{"formula": "BaHfZn2", "sg": "P4/mmm", "case": "-2% uniaxial strain along [110]", "xc": "DFT (PBEsol)", "a [Å]": 3.375, "c-axis lattice parameter [Å]": 7.834, "crystallographic density Dx [g/cm³]": 8.312, "average nearest-neighbor distance [Å]": 2.937, "smallest first-neighbour distance of hafnium [Å]": 2.792, "longest Hf bond length in the first coordination shell [Å]": 2.820}
{"formula": "Mo4Se5S3", "sg": "Cm", "case": "+1% uniaxial strain along [010], other dimensions held", "xc": "DFT-LDA", "hole effective mass mh* harmonically averaged over directions [m0]": 0.872, "elastic strain energy [meV per atom]": 1.216, "σ_uniaxial (tensile > 0) [GPa]": 2.051}
{"formula": "PbSi3", "sg": "C2/m", "xc": "DFT (PBEsol)", "volume per atom [Å3/atom]": 24}
{"formula": "Zn4InGaO7", "sg": "P63/mmc, No. 194", "xc": "DFT (PBE)", "volume per atom [Å3/atom]": 12}
{"formula": "NiCu3", "sg": "Pm-3m, No. 221", "xc": "DFT (PBEsol)", "remark": "without LO-TO splitting", "highest Γ-point phonon frequency [cm-1]": 276}
{"formula": "ZnGeSn2N4", "sg": "I-4", "xc": "CHGNet 0.3.0 (machine-learned potential)", "volume per atom [Å3/atom]": 14}
{"formula": "Pb3Zn2SeTe4", "sg": "C2/m, No. 12", "xc": "PET-MAD-S 1.6 (machine-learned potential)", "bulk modulus B0 [GPa]": 25}
{"formula": "Pd2Au3Cu2Si3", "sg": "P2/m, No. 10", "case": "+1.6% strain along [010], no Poisson relaxation", "xc": "DFT (PBEsol)", "remark": "doubtful: the k-mesh, or the interpolation on it, may be too coarse", "N(E) within ~0.2 eV of EF [states/eV per atom]": 0.326}
{"formula": "In2NAs", "sg": "R3m, No. 160", "case": "-3% biaxial strain parallel to (0001)", "xc": "DFT (PBE)", "N(E) within ~0.2 eV of EF [states/eV per atom]": 0.219, "elastic strain energy [meV per atom]": 16.48, "⟨σ∥⟩ (tension positive) [GPa]": -4.047}
{"formula": "In3AlN3Sb", "sg": "Pmm2", "xc": "DFT (PBEsol)", "volume per atom [Å3/atom]": 18}
{"formula": "HgFeF5", "sg": "C2/c, No. 15", "xc": "PBE+U", "enthalpy of formation [eV per atom]": -2.2}
{"formula": "NaGa4", "sg": "I4/mmm", "experiment": "a = 4.226, c = 11.263 Å", "xc": "DFT (PBEsol)", "remark": "doubtful", "c-axis lattice parameter [Å]": 11.25, "longest Na bond length in the first coordination shell [Å]": 3.510}
{"formula": "W2MoSi6", "sg": "C222", "case": "+3% biaxial strain in the (001) plane, other dimensions held", "xc": "DFT (PBE)", "remark": "without LO-TO splitting", "highest Γ-point phonon frequency [cm-1]": 389}
{"formula": "L10 CoPt", "experiment": "volume = 13.34 Å³/atom (diffraction)", "xc": "DFT (PBEsol)", "volume per atom [Å3/atom]": 13}
{"formula": "CeNO4", "sg": "Cmcm, No. 63", "case": "+3% uniaxial strain parallel to [100]", "xc": "MACE-MPA-0 (machine-learned potential)", "volume per atom [Å3/atom]": 17}
{"formula": "WC-type TaN", "case": "+1% biaxial strain parallel to (0001)", "xc": "DFT (PBE)", "lowest Γ-point phonon frequency excluding acoustic modes (imaginary reported as negative) [cm-1]": 497.5}
{"formula": "ordered Sc0.25Al0.75N", "sg": "Pm-3m, No. 221", "xc": "DFT (PBEsol)", "Voigt–Reuss–Hill shear modulus [GPa]": 195.2, "aggregate Young's modulus Y (VRH) [GPa]": 461.3, "elastic constant C11 [GPa]": 428.6, "elastic constant C12 [GPa]": 148.4, "elastic constant C44 [GPa]": 243.6}
{"formula": "Al2S2Se", "sg": "P-3m1", "xc": "DFT-LDA", "calculated Eg [eV]": 0.2}
{"formula": "PbTi2HfS6", "sg": "P4/mmm, No. 123", "xc": "r2SCAN meta-GGA", "remark": "doubtful: it includes the strain energy of another functional's geometry", "enthalpy of formation [eV per atom]": -0.9}
{"formula": "BiSbTe3", "sg": "Pmc21, No. 26", "experiment": "BiSbTe3 (alloy, R-3m): highest zone-centre phonon = 155.5 cm⁻¹ (Raman)", "xc": "PET-OMAD-S+D3(BJ) (machine-learned potential)", "remark": "without LO-TO splitting", "highest Γ-point phonon frequency [cm-1]": 155}
{"formula": "ilmenite-type MnGeO3", "sg": "R-3", "xc": "PBE+U", "calculated Eg [eV]": 1.9}
{"formula": "wurtzite InN", "sg": "P63mc", "experiment": "band gap = 0.7 eV (wurtzite, 298 K, approximate)", "xc": "SCAN", "remark": "doubtful: the gap is so narrow that the bands may be crossed or inverted", "calculated smallest direct gap [eV]": 0.022}
{"formula": "NbWMo2Se8", "sg": "Pmm2, No. 25", "xc": "r2SCAN meta-GGA", "remark": "doubtful", "N(E) within ~0.4 eV of EF [states/eV per atom]": 0.266}
{"formula": "CuGaSiO4", "sg": "Cc, No. 9", "case": "+1.5% biaxial strain parallel to (001)", "xc": "DFT (PBE)", "remark": "doubtful", "hole effective mass mh* harmonically averaged over directions [m0]": 3.032}
{"formula": "In2AlN3", "sg": "C2/m, No. 12", "xc": "r2SCAN meta-GGA", "enthalpy of formation [eV per atom]": -0.2}
{"formula": "TaMoCo3Ni3", "sg": "Pm, No. 6", "xc": "PET-OMat-S (machine-learned potential)", "remark": "without LO-TO splitting", "highest Γ-point phonon frequency [cm-1]": 278}
{"formula": "ordered Cd0.5Zn0.5SnO3", "sg": "R3, No. 146", "xc": "SevenNet-l3i5 (machine-learned potential)", "elastic constant C44 [GPa]": 20.91, "Poisson's ratio (Voigt–Reuss–Hill average)": 0.369, "speed of sound (longitudinal, polycrystalline) [km/s]": 5.193, "polycrystalline shear wave velocity [km/s]": 2.362, "Debye characteristic temperature from elastic data [K]": 339.6}
{"formula": "Ag6CS", "sg": "P-6m2, No. 187", "xc": "DFT (PBE)", "calculated Eg [eV]": 0.0}
{"formula": "Mg10TlAl", "sg": "C2, No. 5", "case": "constrained to the Mg10TlIn lattice", "xc": "r2SCAN meta-GGA", "N(E) within ~0.4 eV of EF [states/eV per atom]": 0.369}
{"formula": "KLaNb2O6", "sg": "P4/mmm", "xc": "SevenNet-l3i5 (machine-learned potential)", "Voigt–Reuss–Hill shear modulus [GPa]": 66.38, "aggregate Young's modulus Y (VRH) [GPa]": 175.8, "Poisson's ratio (Voigt–Reuss–Hill average)": 0.325, "speed of sound (longitudinal, polycrystalline) [km/s]": 6.754, "polycrystalline shear wave velocity [km/s]": 3.442, "Debye characteristic temperature from elastic data [K]": 480.7}
{"formula": "rock salt HfN", "experiment": "C44 = 150 GPa (295 K, neutron scattering), Poisson's ratio = 0.25 (cubic), Debye temperature = 421 K (calorimetric)", "xc": "r2SCAN meta-GGA", "elastic constant C44 [GPa]": 130.5, "Poisson's ratio (Voigt–Reuss–Hill average)": 0.255, "speed of sound (longitudinal, polycrystalline) [km/s]": 6.110, "polycrystalline shear wave velocity [km/s]": 3.503, "Debye characteristic temperature from elastic data [K]": 513.7}
{"formula": "ordered WSe1.5S0.5", "case": "2D sheet, under an in-plane biaxial strain of +2%", "xc": "WC", "ionisation energy [eV]": 5.3}